rhombohedral B$_4$DyO$_{12}$V$_3$ [#155] by PBE+U → lattice constant a 9.660 Å, lattice constant c 7.710 Å
tetragonal AgInO$_6$V$_2$ [#123], at p = 16 GPa by DFT (PBEsol) → lattice constant a 3.678 Å, lattice constant c 7.376 Å, density 6.998 g/cm³, mean distance to the nearest neighbour 1.982 Å, shortest distance from V to its first shell of neighbours 1.804 Å, longest distance from V to its first shell of neighbours 1.884 Å
tetragonal MnNi$_6$Pt$_5$ [#123], +2% isotropic strain within the (001) plane by r2SCAN meta-GGA → lattice constant a 2.771 Å, lattice constant c 20.46 Å, density 14.61 g/cm³, mean distance to the nearest neighbour 2.582 Å, shortest distance from Pt to its first shell of neighbours 2.599 Å, longest distance from Pt to its first shell of neighbours 2.771 Å
rhombohedral AlGa$_3$O$_6$ [#146], -1% isotropic strain within the (0001) plane by DFT (PBE) → lattice constant a 4.946 Å, lattice constant c 13.58 Å, density 5.752 g/cm³, mean distance to the nearest neighbour 1.915 Å, shortest distance from Al to its first shell of neighbours 1.886 Å, longest distance from Al to its first shell of neighbours 1.978 Å
tetragonal Nb$_2$O$_5$ [#139] by r2SCAN meta-GGA → lattice constant a 5.240 Å, lattice constant c 9.599 Å, density 3.350 g/cm³, mean distance to the nearest neighbour 1.907 Å, shortest distance from Nb to another atom 1.887 Å; vs measured: Nb2O5 (phase not stated): density 4.47 g/cm³ (given as specific gravity)
Gd3Ni2Ga5Ge4 [Immm] by PBE+U → lattice constant a 4.133 Å, lattice constant b 10.50 Å, lattice constant c 11.98 Å
trigonal GaGe$_2$SbTe$_5$ [#156], +0.75% isotropic strain within the (0001) plane by rev-vdW-DF2 → lattice constant a 4.224 Å, density 6.319 g/cm³, mean distance to the nearest neighbour 2.934 Å, shortest distance from Te to its first shell of neighbours 2.796 Å, longest distance from Te to its first shell of neighbours 3.196 Å
In2AlGaP3As [Cm] by r2SCAN meta-GGA → lattice constant a 13.41 Å, lattice constant b 4.038 Å, lattice constant c 7.049 Å, density 4.366 g/cm³, mean distance to the nearest neighbour 2.431 Å, β of the conventional cell 99.94 °
monoclinic Si$_6$TaTiW [#3] by r2SCAN meta-GGA → lattice constant a 4.704 Å, lattice constant b 6.496 Å, lattice constant c 4.715 Å, density 7.716 g/cm³, mean distance to the nearest neighbour 2.530 Å, β of the conventional cell 119.8 °
monoclinic NaLi₂Sc₃N₃Cl₃ [Cm, no. 8], biaxial ε∥ = +1.2%, (010) plane by DFT (PBEsol) → lattice constant a 5.826 Å, lattice constant b 9.924 Å, lattice constant c 6.502 Å, density 2.963 g/cm³, mean distance to the nearest neighbour 2.286 Å, shortest distance from Li to its first shell of neighbours 2.218 Å
tetragonal HfS$_4$Si$_4$Zr$_3$ [#107] by r2SCAN meta-GGA → lattice constant a 5.016 Å, lattice constant c 16.17 Å, density 5.654 g/cm³, mean distance to the nearest neighbour 2.606 Å
rhombohedral AuInSTe [#160] by DFT (PBE) → lattice constant a 4.345 Å, density 6.623 g/cm³, mean distance to the nearest neighbour 2.573 Å
cubic Ag$_2$AuIn [#225], at p = 12 GPa by DFT (PBE) → lattice constant a 6.505 Å, density 12.73 g/cm³, mean distance to the nearest neighbour 2.817 Å, shortest distance from Ag to its first shell of neighbours 2.817 Å, longest distance from Ag to its first shell of neighbours 2.817 Å, change in volume -9.592 %
tetragonal FLiNi$_2$O$_2$ [#129] by PBE+U → lattice constant a 2.954 Å, lattice constant c 12.52 Å
hexagonal MoS$_2$Te$_2$W [#187], -0.75% isotropic strain within the (0001) plane by PBE+D3(BJ) → lattice constant a 3.283 Å, lattice constant c 13.01 Å, density 8.191 g/cm³, mean distance to the nearest neighbour 2.562 Å, shortest distance from Te to its first shell of neighbours 2.687 Å, longest distance from Te to its first shell of neighbours 2.687 Å
cubic CrNTi$_3$ [#221], at p = 1.5 GPa by DFT (PBEsol) → lattice constant a 4.039 Å, density 5.284 g/cm³, mean distance to the nearest neighbour 2.187 Å, mean distance from the Cr site to its 12 nearest neighbours 2.856 Å
orthorhombic AuIrLa$_2$Si$_2$ [#44], [100] axis strained uniaxially by -1.5% by DFT (PBEsol) → lattice constant a 4.164 Å, lattice constant b 4.281 Å, lattice constant c 14.67 Å, density 9.185 g/cm³, mean distance to the nearest neighbour 2.658 Å, shortest distance from Au to its first shell of neighbours 2.493 Å
In4PAs3 [R3m] by DFT (PBEsol) → lattice constant a 4.270 Å, lattice constant c 41.83 Å, density 5.394 g/cm³, mean distance to the nearest neighbour 2.601 Å, shortest distance from In to its first shell of neighbours 2.552 Å, longest distance from In to its first shell of neighbours 2.638 Å
trigonal AlAs$_2$Ga [#156], at p = 20 GPa by DFT-LDA → lattice constant a 3.730 Å, lattice constant c 6.183 Å, density 5.496 g/cm³, mean distance to the nearest neighbour 2.294 Å, mean distance from the As site to its 4 nearest neighbours 2.296 Å
tetragonal BCo$_2$ [#140] by DFT (PBE) → lattice constant a 4.949 Å, lattice constant c 4.253 Å, density 8.205 g/cm³, mean distance to the nearest neighbour 2.126 Å, shortest distance from B to its first shell of neighbours 2.126 Å, longest distance from B to its first shell of neighbours 2.127 Å; vs measured: a = 5.006 Å (295 K, powder XRD), density 8100 kg/m³
monoclinic AlB$_6$Sb$_7$ [#8], [100] axis strained uniaxially by +2.4% by DFT (PBE) → lattice constant a 17.16 Å, lattice constant b 3.794 Å, lattice constant c 9.401 Å, density 5.558 g/cm³, mean distance to the nearest neighbour 2.326 Å, shortest distance from Sb to its first shell of neighbours 2.293 Å
rhombohedral Ge$_7$Sn$_3$ [#160] by DFT (PBEsol) → lattice constant a 4.204 Å, lattice constant c 51.53 Å, density 5.461 g/cm³, mean distance to the nearest neighbour 2.532 Å
Ga3B2As5 [R3m] by DFT (PBEsol) → lattice constant a 3.752 Å, lattice constant c 46.58 Å, density 5.311 g/cm³, mean distance to the nearest neighbour 2.235 Å
orthorhombic HO$_2$Sc [#36], at p = 4 GPa by r2SCAN+D3(BJ) → lattice constant a 3.216 Å, lattice constant b 12.39 Å, lattice constant c 4.021 Å, density 3.232 g/cm³, mean distance to the nearest neighbour 1.534 Å, shortest distance from Sc to its first shell of neighbours 2.061 Å; vs measured: HO2Sc (orthorhombic, Cmcm) at ambient pressure: density 3020 kg/m³
AlB2N3 [Cmc21] by DFT (PBEsol) → lattice constant a 2.715 Å, lattice constant b 14.66 Å, lattice constant c 4.339 Å, density 3.485 g/cm³, mean distance to the nearest neighbour 1.609 Å
Fe2RhCo [Cmcm], +1.5% biaxial strain in the (001) plane by DFT (PBE) → lattice constant a 5.951 Å, lattice constant b 8.435 Å, lattice constant c 4.076 Å, density 8.880 g/cm³, mean distance to the nearest neighbour 2.497 Å, shortest distance from Rh to its first shell of neighbours 2.557 Å
In2PN [P3m1], at 3 GPa by DFT (PBE) → lattice constant a 3.822 Å, lattice constant c 6.377 Å, density 5.654 g/cm³, mean distance to the nearest neighbour 2.269 Å, shortest distance from P to its first shell of neighbours 2.459 Å, longest distance from P to its first shell of neighbours 2.545 Å
orthorhombic GeMoSi$_3$Ta [#38] by DFT (PBEsol) → lattice constant a 4.603 Å, lattice constant b 4.606 Å, lattice constant c 8.053 Å, density 8.438 g/cm³, mean distance to the nearest neighbour 2.651 Å, shortest distance from Mo to its first shell of neighbours 2.652 Å
trigonal B$_2$GaN$_2$P [#156] by r2SCAN+D3(BJ) → lattice constant a 2.571 Å, lattice constant c 9.814 Å, density 4.445 g/cm³, mean distance to the nearest neighbour 1.722 Å
tetragonal Al$_4$AsSb$_3$ [#121] by DFT (PBEsol) → lattice constant a 6.047 Å, lattice constant c 12.07 Å, density 4.123 g/cm³, mean distance to the nearest neighbour 2.554 Å, shortest distance from Al to its first shell of neighbours 2.489 Å, longest distance from Al to its first shell of neighbours 2.680 Å
monoclinic Ge$_2$MoSi$_6$W$_3$ [#12], -3% isotropic strain within the (100) plane by r2SCAN meta-GGA → lattice constant a 8.604 Å, lattice constant b 3.142 Å, lattice constant c 12.16 Å, density 10.11 g/cm³, mean distance to the nearest neighbour 2.553 Å, shortest distance from Si to its first shell of neighbours 2.535 Å
CoNbO4 [Cmmm], at 5 GPa by DFT (PBEsol) → lattice constant a 6.287 Å, lattice constant b 6.355 Å, lattice constant c 2.958 Å, density 6.067 g/cm³, mean distance to the nearest neighbour 1.891 Å, shortest distance from Co to its first shell of neighbours 1.867 Å